First-principles data

compound & space group & case & method & remark & result & experimental value \\
\hline
orthorhombic MoTe₂ & Cmce & (001) slab, terminated by Te over Mo, pattern: 2 of 2 that end so, from the bulk band edges & r2SCAN+rVV10 & - & electron affinity χ 4.01 eV & MoTe2 (P63/mmc): electron affinity = 4.14 eV (film, 5.6 nm, UPS valence edge combined with the Tauc gap) \\
monoclinic Bi₂Se₃ & P2₁/m & (101) slab, terminated by Bi₂Se₃ over Bi₂Se₃, from the bulk band edges & r2SCAN+rVV10 & - & electron affinity χ 4.35 eV & - \\
orthorhombic La₂Se₂S & Cmc2₁ & (010) slab, terminated by Se over La & r2SCAN+rVV10 & - & direction-averaged surface stress (tensile positive) -1.0 N/m & - \\
Sc4TiN5 & I4/mmm & (101) surface, ending in half a plane of N over Sc, N, Sc, N and Ti & DFT (r2SCAN) & - & direction-averaged surface stress (tensile positive) -0.2 N/m & - \\
orthorhombic Sr₃AlP₃ & Cmce & P_Al & r2SCAN+rVV10 with HSE06 band edges & further charges may be stable & number of unpaired electrons in the +2 charge state 0.00; number of unpaired electrons in the 0 charge state 0.00; number of unpaired electrons in the -1 charge state 1 & - \\
tetragonal AgGaGeS₄ & I4̄ & V_Ag, at the chemical potential limit most favorable to the defect & r2SCAN with HSE06 band edges & further charges may be stable & defect formation energy E^f for a mid-gap Fermi level 0.01 eV & - \\
triclinic Bi₂O(SO₄)₂ & P1̄ & neutral V_Bi, 2i site at (0.32, 0.7, 0.63), Bi-rich conditions & DFT (r2SCAN) & - & formation energy E_f 7.14 eV & - \\
orthorhombic HoMoB₄ & Pbam & V_B, 4h position, fractional coordinates 0.21, 0.81, 0.5 & r2SCAN with HSE06 band edges & further charges may be stable & number of unpaired electrons in the +1 charge state 0.00; number of unpaired electrons in the 0 charge state 1 & - \\
rhombohedral Y₃IrO₆ & R3̄ & Oᵢ & r2SCAN with HSE06 band edges & further charges may be stable & number of unpaired electrons in the 0 charge state 0.00; number of unpaired electrons in the -1 charge state 1; number of unpaired electrons in the -2 charge state 0.00 & - \\
orthorhombic BaCuScSeS₂ & Cmcm & (011) slab, terminated by Cu over SeS, from the bulk band edges & hybrid DFT (HSE06) & - & ionization energy 5.51 eV & - \\
TeSeO4 & Cc & (100) surface, ending in O over TeSeO2 & DFT (r2SCAN) & - & averaged surface energy E_surf 0.38 J/m^2; average tensile surface stress (τ11 + τ22)/2 0.0 N/m & - \\
CdTe & - & Cl_Te-Cl_Te pair & DFT (r2SCAN) & - & association energy (Cl_Te⁺ + Cl_Te⁺ → (Cl_Te–Cl_Te)²⁺, > 0 is attractive) -0.24 eV & - \\
monoclinic CuCdGaS₃ & Cm & Mn_Cu & r2SCAN with HSE06 band edges & further charges may be stable & number of unpaired electrons in the +1 charge state 5 & - \\
tetragonal LaOF & - & (001) slab, terminated by a half layer of F over La, from the bulk band edges & DFT (r2SCAN) & - & ionization energy 6.94 eV & - \\
Aurivillius-phase SrBi₂Ta₂O₉ & Cmc2₁ & vanadium dopant on a Ta site & r2SCAN with HSE06 band edges & further charges may be stable & number of unpaired electrons in the +2 charge state 0.00; number of unpaired electrons in the 0 charge state 0.00; number of unpaired electrons in the -1 charge state 1; number of unpaired electrons in the -2 charge state 2 & - \\
tetragonal SnO₂ & P4₂/mnm & migration of the S interstitial, rutile, q=+2 & DFT (r2SCAN) & - & barrier to migration in the [0 0 1] direction 1.29 eV; upper limit on E_mig for 3D diffusion 1.44 eV & - \\